Simulation summary

Within DFT (PBEsol), Ta4WCr3N4 (Amm2) is found to have an energy of formation of -0.88 eV per atom.
NiBa$_{2}$I (P2$_{1}$/m) (with the lattice vectors of Sr$_{2}$NiI) was studied in DFT (r2SCAN), where its density of states within about 0.2 eV of the Fermi level equals 0.739 states/eV per atom.
AuPd$_{6}$Fe (P4/mmm) was studied in MACE-MPA-0 (machine-learned potential), where its shear modulus (Hill average) equals 56.39 GPa, its Young's modulus (Hill average) equals 151.0 GPa, its elastic constant C11 equals 198.0 GPa, its elastic constant C12 equals 140.8 GPa, its elastic constant C13 equals 133.4 GPa and its elastic constant C33 equals 197.5 GPa.
Ga$_{2}$MgSe$_{2}$S$_{2}$ (C2) was studied in DFT (LDA), where its computed band gap equals 1.52 eV.
Ag2SeSiSrTe3 (P1) was studied in DFT (r2SCAN) (remark: doubtful: the gap is so narrow that the bands may be crossed or inverted), where its computed smallest direct gap equals 0.103 eV.
Within DFT (PBEsol), GdAg2In (P4/mmm) (P4/mmm order with 67% unlike pairs) is found to have a density of 9.478 g/cm³, a mean distance to the nearest neighbour of 2.985 Å, a lattice constant a of 7.073 Å and a lattice constant c of 6.834 Å.
Within DFT (r2SCAN), Pt$_{2}$Nb$_{3}$Hf$_{3}$ (Pmm2) (uniaxial strain ∥ [010]: -4.5%, transverse dimensions constant) is found to have a density of states within about 0.2 eV of the Fermi level of 0.557 states/eV per atom, an energy relative to the unstrained cell of 43.39 meV/atom and a uniaxial stress, positive in tension of -17.96 GPa.
Within SOGGA, Sn$_{4}$ZrS$_{7}$Se$_{3}$ (P3m1) is found to have a mean electron mass of 0.49 electron masses.
CsMnBr$_{3}$ (caesium manganese bromide) (Pm$\bar{3}$m) was studied in DFT (PBEsol), where its volume equals 29.6 Å³ per atom. Experimentally, CsMnBr3 (P63/mmc) has a volume of 32.76 Å³/atom (diffraction).
Within DFT (PBEsol), Pt$_{2}$ReSSe$_{5}$ (P3m1) is found to have a net moment of 0.12 μB per atom.
Within PET-OMat-S (machine-learned potential), Ni$_{2}$PtCo$_{3}$Fe$_{2}$ (Cmmm) is found to have an energy of formation of -0.08 eV per atom.
C$_{18}$H$_{16}$Cl$_{2}$N$_{4}$Pd (P$\bar{1}$) (at p = 2 GPa) was studied in rVV10, where its volume equals 9.3 Å³ per atom. As measured, C18H16Cl2N4Pd (P-1) at ambient pressure has a volume of 10.83 Å³/atom (293 K, diffraction).
Within evGW0@r2SCAN, RbZnInCl6 (P312) (on the lattice of CsZnInCl6) is found to have a computed band gap of 6.88 eV.
VNbCaO$_{6}$ (P$\bar{1}$) (P$\bar{1}$ ordered phase, 67% dissimilar pairs) was studied in MACE-MPA-0 (machine-learned potential), where its volume equals 13.6 Å³ per atom.
NbCu3 (Fm-3m) was studied in DFT (PBEsol) (remark: without LO-TO splitting), where its top optical phonon equals 240 cm⁻¹.
K$_{4}$HClBr$_{2}$ (P2/m) was studied in DFT (r2SCAN), where its lowest optical phonon at the zone centre (negative if imaginary) equals 48.56 cm⁻¹.